First-principles data

- zirconium triselenide (space group Cmcm, orthorhombic), pressure: 1 GPa: HSE06+D3(BJ) calculated smallest direct gap 1.240 eV
- K2Ga2As3 (space group P2_1/c, monoclinic): r²SCAN calculated smallest direct gap 1.616 eV
- tetragonal strontium zirconate (space group I4/mcm, tetragonal), pressure: 12 GPa: HSE06 calculated smallest direct gap 5.529 eV
- LiSiNO (space group Pmmn, orthorhombic): HSE06 calculated smallest direct gap 5.574 eV
- Ba2ScNbO6 (space group Amm2, orthorhombic), (010)-plane biaxial strain: -4.5%: HSE06 calculated smallest direct gap 2.204 eV
- LiH3N3C3S3Cl (space group R3m, rhombohedral): HSE06 calculated smallest direct gap 3.242 eV, harmonic mean of the directional hole effective masses 1.096 m_0
- In4SiS4 (space group Cc, monoclinic), uniaxially strained by -2% along [010]: GW (G0W0 from PBEsol) calculated smallest direct gap 0.913 eV
- Ba2CdO3 (space group I4/mmm), on the lattice of Sr2CdO3: LDA calculated smallest direct gap 2.116 eV
- Lu2ScAlO6 (space group C2/m, monoclinic), uniaxially strained by -3% along [010]: DD-r2SCANH calculated smallest direct gap 6.534 eV
- Ba3Mg2Cu2As4 (space group P-3m1), on the lattice of Ba3Mg2Cu2Sb4: PBE0 calculated smallest direct gap 1.260 eV
- Ba3GeO (space group Pnma), +2.4% shear strain between [001] and [100]: evGW0@PBEsol calculated smallest direct gap 0.433 eV; vs expt.: Ba3GeO (Pnma): optical gap = 0.58 eV (at an unstated temperature, by diffuse reflectance, on a polycrystal)
- titanium diselenide (space group P6_3/mmc, hexagonal): HSE06+D3(BJ) (remark: doubtful) calculated smallest direct gap 1.419 eV; vs expt.: TiSe2 (P-3c1): band gap = 0.15 eV (film, 1 layer, 10 K, ARPES)
- Pb2UP2O10 (space group C2/m, monoclinic): PBEsol calculated smallest direct gap 2.409 eV
- Mo2SSe2Te (space group P3m1, trigonal), (0001)-plane biaxial strain: +2%: evGW@r2SCAN calculated smallest direct gap 0.925 eV
- MgPdO3 (space group P6_3/mmc, hexagonal): HSE06 calculated smallest direct gap 3.315 eV, harmonic mean of the directional hole effective masses 2.059 m_0
- GaAlPAs (space group Pmm2, orthorhombic): QSGW calculated smallest direct gap 2.360 eV, median photon energy hν for optical transitions 5.364 eV
- Ga2B3N5 (space group Cm, monoclinic), (010)-plane biaxial strain: +0.75%: HSE06 calculated smallest direct gap 5.046 eV, energy relative to the unstrained structure 1.758 meV/atom, average in-plane stress (tensile positive) 5.361 GPa
- Rb2MgCdF6 (space group Fm-3m), -2% biaxial strain in the (001) plane: HSE06 calculated smallest direct gap 7.337 eV, energy relative to the unstrained structure 6.009 meV/atom, average in-plane stress (tensile positive) -2.986 GPa
- Rb2AgP (space group Cmcm, orthorhombic): HSE06 calculated smallest direct gap 1.837 eV
- InAl5P2As4 (space group P3m1, trigonal): DD-RSH-CAM calculated smallest direct gap 1.942 eV
- ZnHgSe2 (space group P-4m2): HSE06 calculated smallest direct gap 0.887 eV
- Ac2HfN2S2 (space group I4/mmm): mBEEF calculated smallest direct gap 1.530 eV
- HgInAsSe (space group R3m, rhombohedral): MN15 calculated smallest direct gap 1.000 eV
- NaLa2TaO6 (space group P21/c), +1.6% biaxial strain in the (100) plane: PBEsol calculated smallest direct gap 4.090 eV
- Pb2BiSbTe5 (space group P1, triclinic), lattice parameters set to Sn2BiSbTe5 values: HSEsol calculated smallest direct gap 0.632 eV
- selenium (space group C222_1, orthorhombic), uniaxially strained by -1% along [010]: HSE12 calculated smallest direct gap 2.329 eV, harmonic mean of the directional hole effective masses 0.837 m_0; vs expt.: unstrained Se (P3221): smallest direct gap = 1.95 eV (at an unstated temperature); unstrained Se (trigonal, P3121): hole mass = 1.4 m_e (density-of-states)
- zircon-type ScVO4 (space group I41/amd): M06-SX calculated smallest direct gap 4.877 eV; vs expt.: optical gap = 3.49 eV (77 K, lowest band of the luminescence excitation spectrum)
- C7H12Cl6N6O6 (space group C2, monoclinic), pressure: 2 GPa: HSE06+D3(BJ) calculated smallest direct gap 5.457 eV
- AlGaTe2 (space group Cm), -1.5% biaxial strain in the (001) plane: HSE06+D3 calculated smallest direct gap 2.229 eV, harmonic mean of the directional hole effective masses 0.343 m_0, energy relative to the unstrained structure 4.012 meV/atom, average in-plane stress (tensile positive) -1.364 GPa
- GeCu2O4 (space group C2/c, monoclinic), (110) biaxial strain, ε_∥ = -1.5%, ε_⊥ = 0: HSE06 calculated smallest direct gap 3.934 eV, maximum local spin moment 0.739 μ_B; vs expt.: GeCu2O4 (I41/amd): ordered moment = 0.89 μB (for Cu, roughly, at 2 K, by neutron diffraction, on a powder)
- iridium pernitride (space group P2_1/c, monoclinic), (100) biaxial strain, ε_∥ = -2.25%, ε_⊥ = 0: HSE06 calculated smallest direct gap 1.852 eV, average in-plane stress (tensile positive) -27.15 GPa
- KMg4PAs2 (space group P4/mmm), at 2 GPa: HSE06 calculated smallest direct gap 1.769 eV, harmonic mean of the directional hole effective masses 0.568 m_0